Computed values

Compound  Theory  Magnetic moment [Bohr magnetons per atom]  observed
monoclinic double perovskite MnNiLu₂O₆  r2SCAN+U  0.5  saturation moment per atom = 0.52 μB (2.5 K, magnetometry)